Compound  Symmetry  System  Theory  Remark  Result  lab value
MoGeSi  I4mm, #107  under biaxial strain of +3% in the (001) plane, other dimensions fixed  PBE  -  ⟨dNN⟩ 2.647 Å; shortest Mo–X distance (X in the first shell) 2.688 Å; longest Mo bond length in the first coordination shell 2.768 Å  -
B6O  R-3m  -4.5% uniaxial strain along [0001]  SCAN  -  mean atomic volume 7 A^3/atom  unstrained B6O (R-3m): volume = 7.34 Å³/atom (diffraction)
zinc-blende ZnSe  F-43m  -1.2% uniaxial strain along [110]  PBEsol  -  conduction-band effective mass 0.09 m_e  unstrained ZnSe (cubic, F-43m): electron mass = 0.16 m_e
BiSbTe3  -  sheet  WC  doubtful  E_vac − E_CBM 3.9 eV  -
ordered Hg0.5Cd0.5Se  P3m1, #156  -  PET-MAD-S 1.6 (machine-learned potential)  without LO-TO splitting  top zone-centre optical mode 180 cm⁻¹  -
yttrium scandium nitride (YSc2N3)  Immm, #71  -  PBEsol  -  mean atomic volume 12 A^3/atom  -
15R-SiC  -  under biaxial strain of +2.4% in the (0001) plane  PBEsol  -  calculated smallest direct gap 3.089 eV  unstrained SiC (cubic, F-43m): smallest direct gap = 6.0 eV (300 K)
iron cobalt boride (Fe3CoB4)  Pm, #6  under biaxial strain of -0.75% in the (001) plane  PET-OMat-S (machine-learned potential)  -  energy difference ΔE with respect to the unstrained lattice 1.230 meV atom⁻¹; avg. in-plane stress (+ = tension) -3.336 GPa  -
Rh  -  -  PBEsol  -  mean atomic volume 14 A^3/atom  volume = 13.75 Å³/atom (diffraction)
Pd4GeV  P-6m2, #187  -  PBEsol  -  net spin moment 0.3 Bohr magnetons per atom  -
scandium nitride (ScN)  F-43m, #216  keeping the InN lattice  r²SCAN  -  bulk modulus K 115 GPa  ScN (Fm-3m): bulk modulus = 221 GPa (powder, synchrotron XRD in a diamond anvil cell to 53.9 GPa)
GeSi7  Amm2  at 1.5 GPa  GFN1-xTB (tight binding)  -  mean atomic volume 22 A^3/atom  -
Ru2MoGe2Si4  Cm, #8  -  r²SCAN+rVV10  -  density of electronic states g(E) within roughly 0.2 eV on either side of the Fermi level 0.326 states/eV per atom  -
bismuth ruthenium aluminum oxide (Bi2RuAlO6)  P4/mmm, #123  -  PBEsol  -  mean atomic volume 11 A^3/atom  -
PdCoOSe  R3m, #160  -0.75% uniaxial strain parallel to [0001]  WC  -  density of electronic states g(E) within roughly 0.2 eV on either side of the Fermi level 0.622 states/eV per atom; Fermi-surface average of vF 2.145 10⁵ m/s  -
Mg4HfSiO8  C2/m, #12  -2% uniaxial strain parallel to [010]  PET-OMAD-S (machine-learned potential)  -  mean atomic volume 11 A^3/atom  -